First-principles data

When rock salt strontium telluride [No. 225] is calculated with HSE06@PBE, the theoretical smallest direct gap is 3.228 eV. Measurements on SrTe (Fm-3m) find a smallest direct gap of 3.6 eV (optical spectroscopy).